First-principles data

Li2MnFeO4 (P2/m) by r2SCAN+U => heat of formation -2.02 eV per atom
Rb2CuAuBr6 (C2/m) by HSE06 => theoretical minimum direct band gap 1.63 eV, bandgap calculated with spin–orbit coupling (SOC) 1.61 eV, D$_{calc}$ 4.27 g/cm³
Si2O3I2 (P321) by PBE => V/N 30.6 Å³/atom
Cs1 Nd1 O2 (P6$_{3}$/mmc) by PBE => V/N 20.6 Å³/atom; vs measured: volume = 20.03 Å³/atom (diffraction)
Mg1 O3 Pt1 (Fddd) by r2SCAN+U => heat of formation -1.58 eV per atom
Ba1 Cu3 H5 (I4/mcm) by r2SCAN => D$_{calc}$ 4.91 g/cm³, decomposition energy (negative if stable) 152 meV/atom, atomization energy per atom 2.90 eV per atom
PbSbO2I (I4mm) by r2SCAN+rVV10 => heat of formation -1.19 eV per atom
Cl6 Cr1 Cs2 In1 (Fm$\bar{3}$m), element: Cr by r2SCAN+U+V => mean r2SCAN linear-response U 5.99 eV, mean linear-response V (metal–ligand, r2SCAN) 0.72 eV
NaFeP (P4/nmm) by r2SCAN => theoretical minimum direct band gap 0.28 eV
Hf1 Lu1 O6 Ta1 (Cm) by r2SCANh => heat of formation -3.55 eV per atom
VCl2 (Pnn2), element: V by r2SCAN+U+V (U and V by linear response) => maximum local magnetic moment (r2SCAN+U+V) 2.56 Bohr magnetons
Mg5Ag (R-3m) by r2SCAN => net magnetization 0.00 μB/atom
Cs1 F7 Sc2 (Cmcm) by r2SCAN+rVV10 => rigidity modulus 21 GPa, modulus of elasticity 51 GPa
HgCdSe2 (R3m) by r2SCAN+rVV10 => D$_{calc}$ 6.81 g/cm³, decomposition energy (negative if stable) 15 meV/atom, atomization energy per atom 2.34 eV per atom
O4 Sr1 W1 (I4$_{1}$/amd) by r2SCAN => electronic contribution to the dielectric constant from r2SCAN 2.92
YbAsO4 (I41/amd), U: 5, valence: 3 by r2SCAN+U, with Yb³⁺ and U = 5 eV => r2SCAN+U energy of the highest occupied 4f state -2.8 eV, energy position of the first unoccupied 4f state from r²SCAN+U 3.3 eV